First-principles data

## platinum ditelluride (PtTe2) (Pnma)
DFT-PBEsol results
volume: 24.6 Å³/atom
measured: PtTe2 (P-3m1): volume = 24.43 Å³/atom (diffraction)

## Pb7SSe4Te2 (I4mm), neutral Pb vacancy (site 3 of 7), 28-atom cell, from the pure elements
DFT-HSE06 results
formation energy: 1.51 eV

## CoAsO4(110) slab (Imma), thickness t = 10.0 Å
DFT (LDA) results
ionization potential: 6.31 eV

## TlGaF6 (R-3), silicon substituting for gallium (Si_{Ga}), 1 of 4 replaced
DFT-PBEsol results
remark: doubtful
net spin moment of the cell: 0.362 μB
largest spin moment on one atom: 0.026 μB

## Fe2Al (I4_1/amd)
PET-OMat-S (machine-learned potential) results
lowest optical phonon at the zone centre (negative if imaginary): 110.3 cm⁻¹

## Cs8In4SeCl19 (I4/mmm)
DFT-r2SCAN results
lattice constant a: 10.60 Å
lattice constant c: 20.89 Å

## Mg3Ga(11-20) slab (P-6m2), thickness t = 7.9 Å
DFT-HSE06 results
work function: 3.56 eV

## tetragonal CsO2 (I4/mmm), (001) surface, 17.9 Å film
DFT-PBEsol results
surface energy: 0.12 J/m2

## Ir4Pt2AlCo5 (I4/mmm)
PET-OMat-S (machine-learned potential) results
volume: 13.1 Å³/atom

## CdZnSnPbAs4 (I-4)
DFT-HSE06 results
calculated band gap: 0.00 eV

## WCo2Ni(100) slab (I4/mmm), thickness t = 7.2 Å
DFT-HSE06 results
density of states within about 0.2 eV of the Fermi level: 0.709 states/eV per atom

## Co2Ni (I4/mmm), (110) surface, 3.4 Å film
DFT-r2SCAN results
remark: doubtful: it includes the strain energy of another functional's geometry
surface energy: 2.41 J/m2

## Ta7Se12 (C2/m), nanosheet, 1-layer
r2SCAN+D3(BJ) results
cleavage energy: 0.51 J/m2

## Hf3S5Te (P31m), neutral hafnium vacancy (V_{Hf}), periodic cell with 54 atoms
DFT-r2SCAN results
remark: doubtful: the cell, or its vacuum, may be too small for this result
net spin moment of the cell: 1.901 μB
largest spin moment on one atom: 0.744 μB

## HfZrCTe (P-3m1), neutral antisite tellurium on the hafnium sublattice (Te_{Hf}), 32-atom cell, μi = μi(pure element)
optB88-vdW results
remark: doubtful: it includes the strain energy of another functional's geometry
formation energy: 6.15 eV

## Y2MnPt3Si4 (P-4m2), neutral antisite silicon on the platinum sublattice (Si_{Pt}) (4-fold site), 30-atom cell, μi = μi(pure element)
WC results
remark: doubtful: it includes the strain energy of another functional's geometry
formation energy: 1.56 eV

## W2Mo3S10 (Cm)
r2SCAN+D3(BJ) results
remark: doubtful
electron effective mass: 0.65 m_e

## NbMnCoGa (F-43m), neutral Ga vacancy, 32-atom cell
DFT-PBEsol results
remark: doubtful
net spin moment of the cell: 1.03 μB
largest spin moment on one atom: 0.172 μB

## HfCoSi(010) slab (Pnma), thickness t = 7.6 Å
DFT-r2SCAN results
surface energy: 2.69 J/m2

## NaGaGeO4 (I-4), cadmium substituting for gallium (Cd_{Ga}), 1 of 5 replaced
DFT-r2SCAN results
lattice constant a: 5.007 Å
lattice constant c: 8.202 Å
mean distance from the doped site to its 4 nearest neighbours: 2.145 Å
change in volume per atom: 3.222 %

## fcc ruthenium monohydride(110) slab, thickness t = 7.0 Å
DFT-HSE06 results
remark: doubtful: it includes the strain energy of another functional's geometry
surface energy: 2.56 J/m2

## Ti2Se3(10-11) slab (R-3c), thickness t = 7.8 Å
HSEsol results
electron affinity: 4.53 eV

## Pd2Au2Bi(100) slab (P4/mbm), thickness t = 7.2 Å
DFT-HSE06 results
remark: doubtful: it includes the strain energy of another functional's geometry
surface energy: 0.78 J/m2

## Li2TaNbO6 (Pmm2), F substituting for O (next to 1 Nb), 1 in 18
DFT-PBEsol results
substitution energy: -0.53 eV